Computed values

When a neutral V vacancy (site 9 of 9) in V9S8 (space group P1) (34-atom cell) is calculated with TM (remark: doubtful: the average over energy may be far from the value at the Fermi level itself, and can even change the other way), the density of electronic states g(E) within roughly 0.4 eV on either side of the Fermi level is 0.650 states/eV per atom.

We ran HISS on the (001) face of intermetallic Sr$_{3}$MgIn (space group Cmcm) (11.5 Å film) and found that its density of electronic states g(E) within roughly 0.2 eV on either side of the Fermi level is 0.543 states/eV per atom.

We ran DFT-HSE06 on intermetallic YbPb$_{3}$ (space group Pm$\bar{3}$m) (remark: doubtful) and found that its mean Fermi speed is 6.599 10⁵ m/s.

When Sb substituting for Te in In4TeS3 (space group Pm) (1 in 4) is calculated with r²SCAN+SOC, the calculated maximum gap around the Fermi energy is 0.942 eV and the calculated energy separation between the highest filled and lowest empty states is 0.000 eV.

When calcium nickel oxide (CaNiO$_{3}$) (space group I4/mcm) is calculated with CHGNet 0.3.0 (machine-learned potential), the atomic volume is 10.6 Å^3/atom.

When the (010) face of titanium ruthenium phosphide (TiRu$_{3}$P$_{2}$) (space group Pmc2$_{1}$) (20.4 Å film) is calculated with rMS-RPBEl (remark: doubtful: it includes the strain energy of another functional's geometry), the surface energy per unit area is 2.30 J m-2.

When the (110) surface of VMo (space group Fd-3m) (17.2 Å film) is calculated with DFT-r2SCAN, the surface energy per unit area is 2.90 J m-2.

When a Te-on-I substitution (1-fold site) in silver thallium iodide (AgTl$_{2}$I$_{3}$) (space group R$\bar{3}$) (1 in 18) is calculated with DFT (LDA) (remark: doubtful: it includes the strain energy of another functional's geometry), the substitution energy is 2.03 eV.

We ran DFT-r2SCAN on VFe2Pt9 (space group P4/mmm) and found that its length of lattice vector a is 3.889 Å and its c-axis length is 11.68 Å.

We ran DFT (LDA) on intermetallic YScPt$_{2}$ (space group Fm$\bar{3}$m) (remark: doubtful: it includes the strain energy of another functional's geometry) and found that its ΔE$_{f}$ is -1.15 eV/atom.

When a Zr-on-Ca substitution in calcium gold zinc silicide (Ca$_{2}$AuZn$_{4}$Si$_{3}$) (space group P$\bar{4}$m2) (1 in 8) is calculated with r²SCAN+SOC, the density of electronic states g(E) within roughly 0.4 eV on either side of the Fermi level is 0.242 states/eV per atom.

We ran DFT (LDA) on a 2D form of magnesium manganese iodide (Mg$_{2}$MnI$_{6}$) (space group P$\bar{3}$1m) (1 layer) and found that its electron affinity χ is 4.33 eV.

We ran DFT-HSE06 on the neutral Pb self-interstitial in lead oxide (PbO) (space group I4/m) (24-atom cell) and found that its calculated maximum gap around the Fermi energy is 1.633 eV and its calculated energy separation between the highest filled and lowest empty states is 0.000 eV. Experimentally, undoped PbO (P4/nmm) has a band gap of 1.94 eV (300 K, optical absorption).

We ran optB86b-vdW on the (010) face of TiSi$_{2}$C$_{3}$ (space group Imm2) (9.6 Å film) and found that its ionization potential (IP) is 5.65 eV.

When a Sb-on-Pb substitution in barium scandium lead oxide (Ba$_{3}$ScPb$_{2}$O$_{9}$) (space group P$\bar{3}$m1) (1 in 4) is calculated with PET-OMAD-S (machine-learned potential), the substitution energy is -4.31 eV.

We ran DFT-r2SCAN on a La-on-Y substitution in yttrium iron gallium carbide (YFe$_{2}$Ga$_{2}$C) (space group P4/mmm) (1 in 4) and found that its density of electronic states g(E) within roughly 0.4 eV on either side of the Fermi level is 0.547 states/eV per atom.

We ran HSE06+D3(BJ) on the neutral Ga self-interstitial in platinum gallium oxide (Pt$_{3}$GaO$_{8}$) (space group R$\bar{3}$m) (24-atom cell, from the pure elements) (remark: doubtful: it includes the strain energy of another functional's geometry) and found that its defect formation enthalpy ΔH$_{f}$ is -4.01 eV.

We ran DFT-r2SCAN on a 2D form of At and found that its geometric thickness (center to center of the outermost atoms) is 0.000 Å.

When intermetallic Mn$_{2}$Fe$_{2}$Co (space group Fmmm) is calculated with WC, the density of electronic states g(E) within roughly 0.2 eV on either side of the Fermi level is 1.462 states/eV per atom, the degree of spin polarisation around E$_{F}$ is 22.49 % and the maximum spin magnetic moment on a single atom is 2.041 μB.

We ran SevenNet-0 (machine-learned potential) on ZnSnSiO5 (space group C2/c) and found that its ΔE$_{f}$ is -2.02 eV/atom.

We ran PBEsol+DMFT on a Sb-on-P substitution in SrRhPF (space group P4/nmm) (1 in 8) and found that its long-time d-shell moment in the paramagnet (maximum over sites) is 0.119 μB and its max. d-shell μ$_{inst}$ is 1.150 μB.

We ran DFT-r2SCAN on a K-on-Sr substitution in SrRh$_{2}$B$_{2}$N (space group I4/mmm) (1 in 5) and found that its length of lattice vector a is 3.841 Å, its c-axis length is 10.20 Å, its doped-site bond distance d$_{avg}$, averaged over the 4 nearest neighbours is 2.772 Å and its atomic volume change ΔΩ/Ω$_{0}$ is -0.083 %.

We ran DFT-r2SCAN on the (101) surface of Sc5ZrIn4 (space group P4/mmm) (9.7 Å film) and found that its average nearest-neighbor distance is 3.041 Å, its slab thickness between the outermost nuclei is 9.197 Å and its shortest interatomic distance d$_{min}$ is 2.979 Å.

We ran MACE-MPA-0 (machine-learned potential) on a Mo-on-W substitution in intermetallic V$_{3}$W (space group P4/mmm) (1 in 8) and found that its substitution energy is -0.04 eV.

We ran SOGGA on a neutral Ag vacancy (next to 3 Ag and 9 Au) in PdAu7Ag4 (space group P-1) (24-atom cell) and found that its density of electronic states g(E) within roughly 0.4 eV on either side of the Fermi level is 0.306 states/eV per atom.

We ran DFT-r2SCAN on the (11-20) surface of Pb3SnS3Se (space group R3m) (10.4 Å film) (remark: doubtful: the cell's symmetry or starting geometry may have kept it from a lower structure) and found that its ionization potential (IP) is 4.55 eV.

When a vanadium-on-W substitution in tungsten phosphide (WP$_{2}$) (space group C2/m) (1 in 12) is calculated with PBEsol+DMFT, the long-time d-shell moment in the paramagnet (maximum over sites) is 0.248 μB and the max. d-shell μ$_{inst}$ is 1.808 μB.

When intermetallic Ta$_{3}$Mo$_{13}$ (space group Pm$\bar{3}$m) is calculated with r²SCAN+D3(BJ)-ATM (remark: doubtful), the density of electronic states g(E) within roughly 0.4 eV on either side of the Fermi level is 0.436 states/eV per atom.

We ran HISS on the (110) face of silver chloride (AgCl) (space group P4$_{2}$/mnm) (12.5 Å film) (remark: doubtful: the cells may differ in a second way, such as a distortion that only some of them made, so their differences needn't come from the stated change) and found that its electron affinity χ is 4.30 eV. In the lab, AgCl (Fm-3m) shows an electron affinity of 3 eV.

When the (100) face of intermetallic YRh$_{2}$Zn$_{2}$ (space group P4/mbm) (7.2 Å film) is calculated with rev-vdW-DF2, the workfunction is 4.44 eV.

We ran DFT-HSE06 on a neutral Pd vacancy in LaRhPdSi2 (space group I-4m2) (25-atom cell, from the pure elements) (remark: doubtful: it includes the strain energy of another functional's geometry) and found that its defect formation enthalpy ΔH$_{f}$ is 2.35 eV.

We ran DFT-r2SCAN on Cd5SSeTe3 (space group R3m) and found that its harmonic mean of the directional hole effective masses is 0.231 mₑ.